First-principles data

## Li3PrBi2 (P-3m1)
PBEsol, at 300 K with vibrations results
finite-temperature volume V at 300 K (DFT-PBEsol, vibrations included): 23.64 Å^3/atom
experiment: volume 23.38 Å³/atom (200 K, diffraction)

## aluminium monosulfide (R3m)
r2SCAN+rVV10 results
density: 2.25 g/cm3
energy above the convex hull of competing phases: 39 meV per atom
cohesive energy: 4.42 eV atom⁻¹

## scheelite-type lutetium orthoarsenate
HSE06 results
calculated E_gap: 5.87 eV

## Sc2CuGa (Fm-3m)
PBEsol results
average volume per atom: 17.4 Å^3/atom

## beta-indium(II) selenide
r2SCAN results
highest hole effective mass in any crystal direction: 1.70 m_0
VB1–VB2 splitting at the VBM: 1.14 eV
smallest splitting between the lowest and next conduction bands near the conduction band minimum: 1.14 eV
smallest separation ΔE_min to the next band for near-edge hole states: 0.98 eV
average in-plane electron effective mass (r2SCAN): 0.15 m_0
experiment: InSe (γ, R3m): hole mass 0.73 m_e (in the basal plane, photoluminescence)

## YRh6Si3P (P-6m2)
PBEsol results
electron-phonon-coupling-weighted log-average phonon energy: 21.4 meV
λ × mean-squared phonon energy: 137 meV²

## Na2MgSiS4 (I-42m)
r2SCAN, of the electrons alone, at long wavelengths results
optical index n: 2.051
optical anisotropy Δn: 0.097

## BaCoIrGe2 (I-4m2)
PBEsol results
300 K nanowire resistivity for a square cross section 8 nm on a side: 28.7 uOhm cm

## RbInSe2 (I-42d)
r2SCAN+rVV10 results
density: 4.50 g/cm3
energy above the convex hull of competing phases: 48 meV per atom
cohesive energy: 3.28 eV atom⁻¹

## erbium orthoniobate (I41/a)
HSE06 results
remark: 4f levels left out
calculated E_gap: 5.53 eV

## (HF)4(ClF) (I4)
HSE06 results
calculated E_gap: 5.25 eV

## LiRhSn4 (I4/mcm)
r2SCAN, from the Fermi surface results
mean intraband plasma frequency: 3.21 eV